Calculations on TaNbN (P2<sub>1</sub>/m, monoclinic) with optB88-vdW yield a volume of 13.7 Å³ per atom. With r²SCAN, we obtain for Ti<sub>4</sub>Ni<sub>2</sub>P<sub>3</sub> (Amm2, orthorhombic) a density of states within about 0.4 eV of the Fermi level of 0.538 states/eV per atom. Calculations on FeCo4Ga3 (P4/mmm) with r²SCAN yield a lattice constant a of 2.844 Å and a lattice constant c of 11.46 Å. Calculations on the (010) surface of RbCaBrI2 (P21/m) (4.6 Å film) with HSE yield a computed smallest direct gap of 5.080 eV. Calculations on neutral V<sub>Sb</sub> (next to 4 In) in In<sub>5</sub>GaSb<sub>6</sub> (P2, monoclinic) (24-atom cell, from the pure elements) with LDA (remark: doubtful: it includes the strain energy of another functional's geometry) yield a defect formation energy of 2.73 eV. Calculations on Mn<sub>Zn</sub> (site 1 of 2) in Mg<sub>2</sub>Zn<sub>3</sub>O<sub>5</sub> (Cm, monoclinic) (1 in 9) with r²SCAN yield a substitution energy of -0.44 eV. With HSE, we obtain for Cd<sub>Ag</sub> (5-fold site) in Ag<sub>2</sub>HPO<sub>4</sub> (P3<sub>1</sub>12, trigonal) (1 in 6) (remark: doubtful: it includes the strain energy of another functional's geometry) a substitution energy of -0.33 eV. With HSE, we obtain for neutral V<sub>Te</sub> (next to 4 Cd) in Cd<sub>3</sub>ZnSTe<sub>3</sub> (Amm2, orthorhombic) (32-atom cell, from the pure elements) a defect formation energy of 1.92 eV. Calculations on Mg<sub>14</sub>ZrAl (Amm2, orthorhombic) with AM05 yield a density of states within about 0.4 eV of the Fermi level of 0.468 states/eV per atom. Calculations on TlCdSbBr<sub>6</sub> (P312, trigonal) with MACE-MPA-0+D3(BJ) (machine-learned potential) yield an elastic constant C44 of 6.20 GPa, a Poisson's ratio (Hill average) of 0.402, a longitudinal speed of sound in a polycrystal of 2.546 km/s, a transverse speed of sound in a polycrystal of 1.032 km/s and an elastic Debye temperature of 104.5 K. Calculations on the (11-20) surface of SrAgIn2 (R-3m) (9.3 Å film) with GGA-PBEsol yield a surface energy of 0.73 J/m². With optB88-vdW, we obtain for Pb<sub>4</sub>SnSeTe<sub>4</sub> (R-3m, rhombohedral) (remark: doubtful: it includes the strain energy of another functional's geometry) an energy of formation of -0.45 eV per atom. With PBEsol+DMFT, we obtain for a (1 0 1)-oriented surface of Nb<sub>5</sub>Te<sub>4</sub> (I4/m, tetragonal) (6.8 Å film) a largest lasting moment of a d shell in the paramagnet of 0.234 μB, a largest instantaneous moment of a d shell of 1.804 μB and a mass enhancement of the quasiparticles of 1.150. Calculations on a (0 0 1)-oriented surface of BaZnSe<sub>2</sub> (Pnma, orthorhombic) (22.8 Å film) with vdW-DF3-opt1 yield an ionization potential of 5.09 eV. Calculations on the (10-10) surface of CsSnBi (P63mc) (4.0 Å film) with GGA-PBEsol yield a surface energy of 0.32 J/m². Calculations on Au<sub>Cu</sub> in kaliochalcite (KH<sub>3</sub>Cu<sub>2</sub>S<sub>2</sub>O<sub>10</sub>) (1 in 4) with r²SCAN yield a largest spin moment on one atom of 0.722 μB. Calculations on Pd2Cu5 (C2/m) with r²SCAN yield a mean distance from Cu to its 12 nearest neighbours of 2.608 Å. With HSE, we obtain for CaZn<sub>2</sub>AlSn (F222, orthorhombic) (remark: doubtful) a density of states within about 0.4 eV of the Fermi level of 0.214 states/eV per atom. Calculations on alpha-B (R-3m) with r²SCAN yield a volume of 7.2 Å³ per atom. As measured, it has a volume of 7.32 Å³/atom (diffraction). Calculations on TeS<sub>2</sub> (C2, monoclinic) with evGW0@r2SCAN yield a computed band gap of 1.99 eV. With HSEsol, we obtain for the (111) surface of YbTl3 (Pm-3m) (5.4 Å film) (remark: doubtful: it includes the strain energy of another functional's geometry) a surface energy of 0.52 J/m². With r²SCAN, we obtain for Pb substituting for Sn (site 3 of 4) in La3Ru2Sn7 (P2/m) (1 in 14) a lattice constant a of 4.745 Å, a lattice constant b of 4.719 Å, a lattice constant c of 14.19 Å, a mean distance from the doped site to its 2 nearest neighbours of 2.685 Å and a change in volume per atom of 0.626 %. With optB86b-vdW, we obtain for a (0 1 0)-oriented surface of Cd<sub>2</sub>HgTe<sub>3</sub> (Imm2, orthorhombic) (6.9 Å film) an electron affinity of 4.11 eV. Calculations on Br<sub>Po</sub> in Ra<sub>2</sub>CuPoO<sub>6</sub> (Fm-3m, cubic) (1 in 4) with r²SCAN yield a lattice constant a of 8.338 Å, a mean distance from the doped site to its 6 nearest neighbours of 1.825 Å and a change in volume per atom of -1.406 %.